Computed values

[LDA] rhombohedral GaIn3O6 in R3, #146: calculated smallest direct gap = 1.162 eV
[RPBE] orthorhombic BaO3Si in Amm2, #38, +2% biaxial strain in the (001) plane, other dimensions held: calculated smallest direct gap = 2.750 eV
[GGA-PBEsol] orthorhombic HfO8SnZr2 in Amm2, #38: calculated smallest direct gap = 2.953 eV
[HSE06@PBE] monoclinic Cd4SSe2Te in Cm, #8: calculated smallest direct gap = 1.102 eV
[GGA-PBEsol] rhombohedral BiKLi6O6 in R-3m, #166: calculated smallest direct gap = 1.476 eV
[LAK] monoclinic GeO8TiZr2 in Cm, #8, at 10 GPa: calculated smallest direct gap = 4.208 eV
[GGA-PBEsol] trigonal MgO4Zn3 in P3m1, #156, +2% uniaxial strain along [0001], other dimensions held: calculated smallest direct gap = 1.047 eV; vs experimental value: Mg0.25Zn0.75O (alloy, wurtzite, P63mc): band gap 3.8 eV (film, 300 K, optical absorption)
[LDA] hexagonal BrI2In3 in P-6m2, #187: calculated smallest direct gap = 0.640 eV
[revPBE] tetragonal O6Pb2TiZr in I4mm, #107: calculated smallest direct gap = 2.829 eV
[HSE06@PBE] rhombohedral Na3S3SbSe in R3m, #160, -2.25% biaxial strain in the (0001) plane, other dimensions held: calculated smallest direct gap = 2.783 eV
[GW (G0W0@PBE)] trigonal AlGaN2 in P3m1, #156, +1.5% biaxial strain in the (0001) plane: calculated smallest direct gap = 3.691 eV
[PBE+D3] wurtzite BeSe in P63mc, #186: calculated smallest direct gap = 4.105 eV; vs experimental value: BeSe (zincblende, F-43m): smallest direct gap 5.5 eV (direct gap at zone centre)
[r²SCAN] trigonal C5Si3Ti2 in P3m1, #156: calculated smallest direct gap = 1.469 eV
[GW (G0W0@LDA)] tetragonal Al2AsP in P-4m2, #115: calculated smallest direct gap = 2.057 eV
[HSE06@PBE] Ruddlesden-Popper O4Sr2Zr, +1.6% biaxial strain in the (001) plane: calculated smallest direct gap = 5.192 eV
[LDA] TaSbO5 in Amm2, -2.4% uniaxial strain along [010]: calculated smallest direct gap = 1.960 eV
[GGA-PBEsol] monoclinic Mg3O5Zn2 in C2/m, #12, +0.8% biaxial strain in the (001) plane: calculated smallest direct gap = 2.638 eV
[HSE] TiSnS4 in P3m1, at 0.5 GPa: calculated smallest direct gap = 1.381 eV
[HSE06@PBE] CdZnTe2 in I-42d: calculated smallest direct gap = 1.801 eV
[GFN1-xTB (tight binding)] zinc blende BP in F-43m, #216, +2.4% biaxial strain in the (110) plane: calculated smallest direct gap = 2.576 eV; vs experimental value: BP (F-43m): smallest direct gap 4.25 eV (film, photo- and electroreflectance)
[GGA-PBE] cubic NbSe4Tl3 in I-43m, #217, +2% biaxial strain in the (110) plane, other dimensions held: calculated smallest direct gap = 2.124 eV
[LDA] Pb2GaTaN4 in P4mm, at 9 GPa: calculated smallest direct gap = 0.762 eV
[r²SCAN] wurtzite MgO in P63mc, +2% biaxial strain in the (11-20) plane: calculated smallest direct gap = 4.167 eV; vs experimental value: unstrained MgO (Fm-3m): band gap 7.8 eV
[GGA-PBEsol] rhombohedral GaInO3 in R-3, #148, -1.6% biaxial strain in the (0001) plane: calculated smallest direct gap = 1.915 eV; vs experimental value: unstrained GaInO3 (β-Ga2O3 type, C2/m): band gap 3.3 eV (approximate)